| crystal | symmetry | system | functional | remark | result | experimental value |
|---|---|---|---|---|---|---|
| wurtzite MnTe | P63mc | +1% biaxial strain in the (10-10) plane | SevenNet-0 (machine-learned potential) | not the ground state | E(ε) − E(0) 0.761 meV atom⁻¹; mean in-plane normal stress in the tension-positive convention 0.378 GPa | - |
| As2 Ga3 P1 | P$\bar{3}$m1 | - | r²SCAN | - | compression modulus 87 GPa | - |
| NaBaTiBiO6 | F-43m | -0.5% biaxial strain in the (001) plane | PBEsol | doubtful | reciprocal of the direction-averaged inverse hole effective mass 1.272 m_0 | - |
| HfTaO4 | C2/m | - | r²SCAN | - | E$_{f}$ -3.26 eV atom⁻¹ | - |
| La6UO12 | R-3 | +0.5% biaxial strain in the (0001) plane | PET-MAD-S 1.6+D3(BJ) (machine-learned potential) | - | volume 16.4 Å³ per atom | unstrained La6UO12 (R-3): volume = 16.62 Å³/atom (diffraction) |
| S3 Sc2 Y1 | P$\bar{3}$m1 | [11$\bar{2}$0] axis strained uniaxially by -3% | LDA | - | calculated E$_{gap}$ 0.00 eV | - |
| C$_{7}$H$_{9}$NO$_{2}$S | P1 | at a pressure of 3 GPa | rev-vdW-DF2 | - | average electron effective mass 1.93 m_0 | - |
| Cs1 Nd1 O2 | R$\bar{3}$m | - | PBEsol | - | E$_{f}$ -2.61 eV atom⁻¹ | - |
| S6 Si5 | C2/m | - | r2SCAN-L | - | calculated E$_{gap}$ 0.00 eV | - |
| Mg1 Pt4 Zn3 | I4/mmm | (100)-plane biaxial strain: -1.2% | r²SCAN | - | unit-cell edge length c 13.83 Å; mass density 14.52 g cm⁻³; mean nearest-neighbour (NN) spacing 2.639 Å; shortest center-to-vertex distance in the Zn coordination polyhedron 2.627 Å; longest Zn–X distance (X = first-shell neighbor) 2.877 Å; ε$_{⊥}$ (normal to the (100) plane) 1.318 % | - |
| indium vanadate-V | - | (100)-plane biaxial strain: +2% | optB88-vdW | - | reciprocal of the direction-averaged inverse hole effective mass 1.144 m_0 | - |
| Br4 Cl2 Cs1 Li1 Te1 | C2 | at a pressure of 2 GPa | PET-OMAD-S (machine-learned potential) | - | volume 31.4 Å³ per atom | - |